Simulation summary

- MgPt3S8 (R-3m): DFT-PBEsol electronic density of states near the Fermi level (within about 0.4 eV) 0.415 states/eV per atom
- SnCuBa (P4/nmm): DFT (r2SCAN) bulk resistivity × MFP, c direction 332.8 10⁻¹⁶ Ω m²
- SnAuAg₄ (C2): DFT-PBEsol electronic density of states near the Fermi level (within about 0.4 eV) 0.261 states/eV per atom, largest normal-mode wavenumber at the simulation cell's Brillouin-zone center 161.3 cm⁻¹, formation energy referenced to the R32 phases of Au₅Sn and Ag₅Sn -23.37 meV per atom
- HgGa4P4Te (R3m), -1.2% biaxial strain in the (0001) plane: DFT (r2SCAN) a 3.897 Å, unit-cell parameter c 50.66 Å, mass per unit volume 5.465 g/cm3, mean nearest-neighbour (NN) spacing 2.400 Å, shortest bond length from Ga to its first coordination sphere 2.367 Å, longest Ga–X distance (X = first-shell neighbor) 2.613 Å
- RbCsTe (P4/nmm): DFT (r2SCAN) (remark: doubtful) direction-averaged hole mass m_h (harmonic mean) 2.778 mₑ
- Mg₄SrBa (F4̄3m): hybrid DFT (HSE06) electronic density of states near the Fermi level (within about 0.2 eV) 0.847 states/eV per atom
- Zn₄SSeTe₂ (Cm), -1.5% uniaxial strain along [010]: PET-OMat-S (machine-learned potential) lowest optical phonon frequency at Γ (imaginary shown as negative) 38.70 cm⁻¹
- LaInS3 (Pnma): PET-OMat-S (machine-learned potential) volume 24 A^3/atom
- AuAg₂MnS₄ (I4̄2m), +1% biaxial strain in the (001) plane: DFT-PBEsol electronic density of states near the Fermi level (within about 0.2 eV) 0.372 states/eV per atom, degree of spin polarisation around E_F 66.52 %, maximum local spin moment 1.999 μ_B, energy relative to the unstrained structure 0.475 meV per atom, average in-plane stress (σ_xx + σ_yy)/2 (tensile > 0) 0.408 GPa
- GaBNAs (P6̄m2), -3% biaxial strain in the (0001) plane: PET-OMAD-S+D3(BJ) (machine-learned potential) (remark: doubtful: it relaxed to a cell whose proportions differ from the given one's by over 8%) energy relative to the unstrained structure 49.68 meV per atom, average in-plane stress (σ_xx + σ_yy)/2 (tensile > 0) -19.05 GPa
- KIBr2 (P63/mmc): DFT (r2SCAN) calculated energy band gap 2.1 eV
- ZnBeSeTe (R3m), +1.5% uniaxial strain along [1-100]: DFT (r2SCAN) a 4.049 Å, unit-cell parameter c 19.50 Å, mass per unit volume 5.104 g/cm3, mean nearest-neighbour (NN) spacing 2.343 Å, shortest bond length from Se to its first coordination sphere 2.223 Å, longest Se–X distance (X = first-shell neighbor) 2.476 Å
- NaICl2 (C2/c), +2% biaxial strain in the (001) plane, other dimensions held: PBE0 lowest optical phonon frequency at Γ (imaginary shown as negative) 29.35 cm⁻¹
- RbPtO6Br (P312), on the lattice of RbPtO6I: DFT (r2SCAN) (remark: without LO-TO splitting) ω_max(Γ) 669 cm⁻¹
- α-ThSi2-type LaGe₂, +0.5% uniaxial strain along [001]: hybrid DFT (HSE06) electronic density of states near the Fermi level (within about 0.2 eV) 0.282 states/eV per atom
- Ga2SeS2 (Cm): hybrid DFT (HSE06) volume 26 A^3/atom
- Ca₂Li₂PAs (P6̄m2): MACE-MPA-0 (machine-learned potential) (remark: without LO-TO splitting) ω_max(Γ) 405 cm⁻¹
- Zn₂Cu₄Si₂Se₅S₃ (P1): optB88-vdW calculated energy band gap 0.8 eV
- ZnCN₂ (I4̄2d), -0.5% uniaxial strain along [110]: DFT (r2SCAN) volume 13 A^3/atom [experiment: unstrained ZnCN2 (I-42d): volume 13.16 Å³/atom (293 K, diffraction)]
- Pt₃Cu₂ (P3̄m1): PET-OMAD-S (machine-learned potential) (remark: without LO-TO splitting) ω_max(Γ) 254 cm⁻¹
- Co₃Ta (Pmmn): DFT (r2SCAN) mass per unit volume 12.14 g/cm3, mean nearest-neighbour (NN) spacing 2.446 Å, a 4.200 Å, unit cell dimension b 4.979 Å, unit-cell parameter c 4.678 Å, average of the 12 shortest interatomic distances from the Co site 2.586 Å [experiment: Co3Ta (α, Cu3Au type, Pm-3m): density 12.25 g/cm³ (X-ray density, metastable phase, X-ray diffraction)]
- CdMgSTe (P3m1): hybrid DFT (HSE06) calculated minimum direct energy gap 1.577 eV
- ZnAsS₃ (C2/m), +1% biaxial strain in the (001) plane: rVV10 energy relative to the unstrained structure 1.722 meV per atom, average in-plane stress (σ_xx + σ_yy)/2 (tensile > 0) 1.254 GPa
- TiZrTe₄ (P2/m), +3.6% shear strain between [010] and [100]: HSE06+D3(BJ) energy relative to the unstrained structure 3.538 meV per atom, shear stress 1.155 GPa
- Cu₂Au (C2/m): DFT (r2SCAN) volume 14 A^3/atom
- rhombohedral AlLaO₃, +0.8% biaxial strain in the (10-10) plane: DFT (LDA) calculated energy band gap 3.7 eV [experiment: unstrained AlLaO3 (perovskite, R-3c): band gap 5.6 eV]
- PtHgS2 (P3m1): DFT (r2SCAN) calculated minimum direct energy gap 1.009 eV
- InBNP (R3m), at 10 GPa: PET-OMAD-S (machine-learned potential) volume 13 A^3/atom
- Zr4CN (Cmmm): DFT-PBEsol volume 16 A^3/atom
- InPt₂Sr₂ (Immm): DFT (LDA) electronic density of states near the Fermi level (within about 0.2 eV) 0.546 states/eV per atom
- VNb₃Si₂C₂ (P3m1): DFT (r2SCAN) 300 K lattice-scattering resistivity in the basal plane 26.53 μΩ-cm, c-axis resistivity due to electron-phonon scattering at 300 K 18.42 μΩ-cm, λ_ep 0.377, mean free path of electrons at 300 K 7.909 nm
- HfZr3Zn2 (P4mm), on the lattice of HfZr3Au2: hybrid DFT (HSE06) electronic density of states near the Fermi level (within about 0.2 eV) 0.641 states/eV per atom